rhombohedral ordered AlP0.5As0.5 (R3m), under biaxial strain of -0.8% in the (10-10) plane by DSH → calculated direct band gap 3.081 eV
tetragonal Rb2GeClBr5 (I4mm) by DSH → calculated direct band gap 3.545 eV
BaBiCuSe3 (Cmcm) by B1WC → calculated direct band gap 2.215 eV
orthorhombic Ga4CO4 (Cmc21), at the lattice parameters of Al4CO4 by HSE06@PBE → calculated direct band gap 4.618 eV
monoclinic ordered In0.5Al0.5O (Cm) by B1WC → calculated direct band gap 1.840 eV
orthorhombic Ag2AsOF5 (Imm2) by HSE06 → calculated direct band gap 3.314 eV
orthorhombic ordered In0.8Al0.2P0.6Sb0.4 (Imm2) by r²SCAN+D4 → calculated direct band gap 0.439 eV
CsKCu2C4 (P4/mmm), +1.5% biaxial strain in the (001) plane by PBEsol → calculated direct band gap 1.769 eV
cubic SiO2 (silicon(IV) oxide) (Ia-3d), under biaxial strain of -0.75% in the (111) plane by r²SCAN → calculated direct band gap 6.439 eV [lab value: unstrained SiO2 (P42/mnm): optical gap 8.75 eV (single crystal, 290 K, optical absorption threshold)]
C10H10Au2Cl2N2O2 (P-1) by rVV10 → calculated direct band gap 1.996 eV
rhombohedral SrLu2HfO6 (R-3), under biaxial strain of +1% in the (0001) plane by HSE06 → calculated direct band gap 5.508 eV, ΔE vs. the undeformed cell 2.792 meV/atom, avg. in-plane stress (+ = tension) 3.060 GPa
monoclinic ordered TlRbTe0.5Se0.5 (C2/c), at the lattice parameters of Cs2Rb2TeSe by r²SCAN → calculated direct band gap 1.344 eV
KHCl2 (R-3m) by HSE06 → calculated direct band gap 6.762 eV, directionally averaged hole effective mass (harmonic mean) 1.874 m0
In4AlP2Sb3 (C2), +5.4% shear strain between [001] and [010] by HSE06 → calculated direct band gap 0.860 eV, directionally averaged hole effective mass (harmonic mean) 0.160 m0
trigonal RaSb2O6 (P-31m), under biaxial strain of +1.5% in the (0001) plane by MGGAC → calculated direct band gap 3.814 eV
Ge5S2Se8 (C2/m) by HSE06 → calculated direct band gap 0.559 eV
HgZn3SeTe3 (Amm2) by B1WC → calculated direct band gap 0.845 eV
orthorhombic Cs3KRb2S6 (Imm2) by HSE06 → calculated direct band gap 3.079 eV
rhombohedral dibismuth triselenide (R-3m) by B3PW91 → calculated direct band gap 1.286 eV [lab value: band gap 0.27 eV (tetradymite, 298 K)]
triclinic C14H4Te12 (P-1) by MS0 → calculated direct band gap 0.665 eV
cubic Cs2LiInCl6 (Fm-3m) by HSE06 → calculated direct band gap 4.341 eV, Voigt–Reuss–Hill shear modulus 9.91 GPa, Young's modulus (Voigt–Reuss–Hill average) 25.76 GPa, C11 28.54 GPa, C12 17.87 GPa, C44 14.99 GPa
monoclinic Y3Al3Ta2O14 (C2) by HSE06 → calculated direct band gap 5.126 eV
MgGeZnSe3 (P3m1), at 1.5 GPa by r²SCANh → calculated direct band gap 1.791 eV
B3 beryllium telluride, under biaxial strain of +0.8% in the (111) plane by HSE06 → calculated direct band gap 4.387 eV, directionally averaged hole effective mass (harmonic mean) 0.289 m0, ΔE vs. the undeformed cell 1.285 meV/atom, avg. in-plane stress (+ = tension) 1.142 GPa [lab value: unstrained BeTe (zinc blende, F-43m): smallest direct gap 4.1 eV (300 K, optical reflection)]